DFT results

rSCAN run on RbSr2AsI2 in No. 187 finished: volume per atom = 39.7 Å³/atom
PET-MAD-S 1.6 (machine-learned potential) run on Zn3SeTe2 in P-3m1 finished: volume per atom = 21.9 Å³/atom
PBE+D3(BJ) run on α-titanium nitride bromide in No. 59, -1.5% biaxial strain parallel to (001) finished: volume per atom = 17.8 Å³/atom [experimental value: unstrained TiNBr (Pmmn): volume = 18.26 Å³/atom (diffraction)]
SevenNet-0 (machine-learned potential) run on MgLi2 in No. 227, +1% biaxial strain parallel to (001) finished: volume per atom = 19.9 Å³/atom
PET-MAD-S 1.6 (machine-learned potential) run on calcium disilicide (CaSi2) in No. 225 finished: volume per atom = 23.9 Å³/atom [experimental value: CaSi2 (P-3m1): volume = 22.25 Å³/atom (diffraction)]
PET-OMat-S+D3(BJ) (machine-learned potential) run on Ga2In2AsSb3 in No. 6 finished: volume per atom = 30.3 Å³/atom
PBE+U+D3(BJ)-ATM run on BaSc2HfO6 in R32 finished: volume per atom = 13.2 Å³/atom
PBEsol run on Ag3Cu3Sn2 in Pm, +0.8% biaxial strain in the (001) plane finished: volume per atom = 16.1 Å³/atom
GFN1-xTB (tight binding) run on ordered Sn0.25Ge0.75 in No. 12 finished: volume per atom = 26.0 Å³/atom
PBE+rVV10L run on Cu3Sn in P63/mmc finished: volume per atom = 14.4 Å³/atom [experimental value: Cu3Sn (Cmcm): volume = 14.28 Å³/atom (293 K, diffraction)]
LDA run on Cd2Hg2S3Se in No. 156, -2% biaxial strain parallel to (10-10) finished: volume per atom = 24.9 Å³/atom
PET-MAD-S 1.6 (machine-learned potential) run on Li2HgSn in No. 216 finished: volume per atom = 19.5 Å³/atom
MACE-MPA-0 (machine-learned potential) run on Zr2HfO6 in No. 164, at 2.5 GPa finished: volume per atom = 11.1 Å³/atom
PET-OMat-S (machine-learned potential) run on Cd4S2SeTe in No. 8, -3% biaxial strain parallel to (001) finished: volume per atom = 28.6 Å³/atom
PBEsol run on fluorite-type CoSi2 in Fm-3m finished: volume per atom = 12.6 Å³/atom [experimental value: volume = 12.87 Å³/atom (diffraction)]
rev-vdW-DF2 run on WMoSe2Te2 in No. 156 finished: volume per atom = 22.8 Å³/atom